* monoclinic Zn2(CO3)S [P2]: r²SCAN+rVV10 volume 12.1 Å3/atom
* YAuF6 [C2/c]: r2SCAN meta-GGA volume 14.6 Å3/atom
* CdMn3Ti2O8 [Imm2]: HSE06 hybrid DFT volume 12.0 Å3/atom
* MgHg3O4 [C2/m]: r²SCAN+rVV10 volume 14.3 Å3/atom
* hexagonal Ta2MoSi2N6 [P63/mmc]: r2SCAN meta-GGA volume 10.6 Å3/atom
* tetragonal PtZr2O6 [P42/mnm]: HSE06 hybrid DFT volume 12.1 Å3/atom
* GaSi5 [P-6m2]: r2SCAN meta-GGA volume 20.4 Å3/atom
* orthorhombic NbGa3B2 [Amm2]: r2SCAN meta-GGA volume 14.6 Å3/atom
* orthorhombic Sb [Imma]: r²SCAN+D4 volume 30.6 Å3/atom; vs experiment: Sb (R-3m): volume 30.21 Å³/atom (299 K, diffraction)
* Cu3VS3 [P1]: r²SCAN+rVV10 volume 15.8 Å3/atom
* YScZrO5 [P-1]: r2SCAN meta-GGA volume 12.6 Å3/atom
* tetragonal NaV4O8 [P41]: r²SCAN+U volume 11.2 Å3/atom
* cubic Ca2RuIn [Fm-3m]: r2SCAN meta-GGA volume 23.6 Å3/atom
* Pd2Au2MoTe5 [P-3]: r²SCAN+rVV10 volume 23.7 Å3/atom
* monoclinic WRh3As5 [P21/m]: r²SCAN+rVV10 volume 16.8 Å3/atom
* rhombohedral Rb3SbTe3Se [R3m]: r²SCAN+rVV10 volume 40.0 Å3/atom